Simulation summary

[DFT (PBEsol)] orthorhombic Hf₃Cr₅ in Cmmm (remark: doubtful): net magnetization = 0.60 μ_B/atom
[r2SCAN meta-GGA] Ir2Ni2Ge3Si in Pm, -1.5% biaxial strain in the (010) plane: average DOS within approximately ±0.2 eV of the Fermi level = 0.243 states/eV per atom, strain-induced change in total energy = 5.383 meV per atom, half-trace of the in-plane stress tensor (compression negative) = -3.823 GPa
[HSE06+D3] monoclinic C₆H₃Cl₃ in C2/c, at p = 4 GPa: V/N = 12.1 Å^3/atom
[AM05] cubic TiPtPb in F-43m: compression modulus = 138 GPa
[SevenNet-0 (machine-learned potential)] tetragonal Ti₄IrAu in P4/mmm: elastic constant C44 = 41.45 GPa, ν (Hill average) = 0.400, longitudinal sound velocity vl (polycrystalline) = 4.550 km s⁻¹, polycrystalline transverse sound velocity = 1.858 km s⁻¹, elastic Debye temperature θD = 247.2 K
[DFT (PBEsol)] cubic NbCoNiAl in F-43m, -0.5% biaxial strain parallel to (001): net magnetization = 0.18 μ_B/atom
[r2SCAN meta-GGA] monoclinic Na₂Li₂IrO₄ in C2/m: E_form = -1.56 eV per atom
[PET-OMat-S (machine-learned potential)] tetragonal YBiO₄ in I4₁/amd, -2.4% biaxial strain parallel to (001): V/N = 15.6 Å^3/atom
[DFT (PBEsol)] tetragonal NpCuPO in P4/nmm: V/N = 13.9 Å^3/atom; vs lab value: volume 14.57 Å³/atom (100 K, diffraction)
[r2SCAN meta-GGA] hexagonal CaPd₃Si₂ in P6/mmm: compression modulus = 131 GPa
[PET-OMat-S (machine-learned potential)] Nb4Ga3 in I4/mmm: Hill-averaged shear modulus GH = 27.08 GPa, aggregate Young's modulus Y (VRH) = 76.13 GPa, elastic constant C11 = 187.6 GPa, elastic constant C12 = 120.4 GPa, elastic constant C13 = 91.62 GPa, elastic constant C33 = 229.1 GPa
[r2SCAN meta-GGA] cubic MnCoZn₆ in Fm-3m: V/N = 13.3 Å^3/atom
[r2SCAN meta-GGA] orthorhombic La₂Pd in Pnma: average DOS within approximately ±0.4 eV of the Fermi level = 1.004 states/eV per atom
[r2SCAN meta-GGA] hexagonal Ga₂GeN in P6₃/mmc, at p = 9 GPa: V/N = 12.9 Å^3/atom
[vdW-DF-C09] hexagonal YRu₃AlSb in P-6m2: near-EF spin polarization = -2.16 %, largest single-site spin moment (m_max) = 0.122 Bohr magnetons
[r2SCAN meta-GGA] tetragonal CrMn₂AuN in P4/mmm (remark: doubtful): V/N = 13.1 Å^3/atom